Computed values

DFT-PBEsol predicts that monoclinic ordered Ga0.75Al0.25N (Pm) has a mean nearest-neighbour (NN) distance of gallium for a coordination number of 4 of 1.947 angstrom.

DFT-PBE predicts that the point defect V_In× (site 1 of 3) in trigonal ordered In0.5Ga0.5As (P3m1) (48-atom cell) has a max. atomic spin moment m_s of 0.267 μB.

DFT-PBE gives hexagonal AsPt (11-20) (P63/mmc) (7.8 Å film) a computed electronic band gap of 0.0 eV.

DFT-PBE gives the point defect V_B× in monoclinic Al3BP4 (Cm) (32-atom cell) (remark: doubtful: the cell, or its vacuum, may be too small for this result) a mean radial shift ⟨Δr⟩ of the defect's first neighbours (negative if inward) of 0.358 angstrom and a maximum displacement of a host atom from its unrelaxed position of 0.823 angstrom.

r2SCAN+D3(BJ) gives the point defect P_Se (site 2 of 3) in trigonal NbSe3TeW (P3m1) (1 in 12) (remark: doubtful: the average over energy may be far from the value at the Fermi level itself, and can even change the other way) a N(E) within ~0.4 eV of E_F of 0.373 states/eV per atom.

r2SCAN+rVV10 predicts that rhombohedral ordered Sn0.25Ge0.75S0.25Se0.75 (R3m) has a harmonic mean of the directional hole effective masses of 0.195 m₀.

DFT (LDA) gives orthorhombic ordered KMgSb0.5As0.5 (Imma) a computed electronic band gap of 1.1 eV.

MACE-MPA-0 (machine-learned potential) predicts that MnP-type nickel monogermanide (001) (5.8 Å film) has an E_surf of 1.2 J m-2.

PW91 predicts that rhombohedral PbSSnTe (11-20) (R3m) (6.5 Å film) has an ionization energy of 4.4 eV.

SevenNet-0 (machine-learned potential) predicts that orthorhombic MoSi6W2 (Immm) (remark: without LO-TO splitting) has a highest-frequency Γ mode without LO–TO splitting of 348 cm-1.

optB88-vdW predicts that the point defect H_i× in hexagonal trisodium arsenide (P63/mmc) (24-atom cell, Na-rich) (remark: doubtful: it includes the strain energy of another functional's geometry) has an E_f of 0.7 eV.

MACE-MPA-0 (machine-learned potential) predicts that monoclinic Al4C6HfNb (C2/m) has an arithmetic mean of the Voigt and Reuss shear moduli of 72.77 GPa, a VRH-averaged elastic modulus E of 191.2 GPa, a maximum zone-centre vibrational frequency of the computational cell of 630.2 cm-1, an enthalpy of mixing ΔH_mix from the C2/m end members Hf5NbC6 and Al5NbC6 of 49.89 meV per atom, a ν_H of 0.314 and a longitudinal sound speed in the polycrystalline material of 6.828 km/s.

HSE06@PBE gives the (100) surface of InGa2PAs2 (Imm2) (6.1 Å film) a computed lowest direct bandgap of 1.524 eV.

GFN1-xTB (tight binding) predicts that the point defect V_O× (3-fold site) in orthorhombic titania (Pnma) (24-atom cell) (remark: doubtful: it relaxed to a cell whose proportions differ from the given one's by over 8%) has a computed largest spacing between adjacent energy levels near the Fermi level of 1.020 eV and a computed occupied-unoccupied gap of 0.684 eV. In the lab, undoped TiO2 (anatase, I41/amd) shows a band gap of 3.3 eV (powder, UV-vis diffuse reflectance).

DFT-PBEsol predicts that a (0001) thin film of Cd2P2Sr (about 15 Å thick (on the ordered crystal's own axes)) has a computed lowest direct bandgap of 0.619 eV.

RPBE predicts that zinc-blende mercuric selenide (110) (6.6 Å film) has an ionization energy of 5.2 eV. In the lab, HgSe (F-43m) shows an ionisation energy of 5.8 eV (photoelectric threshold).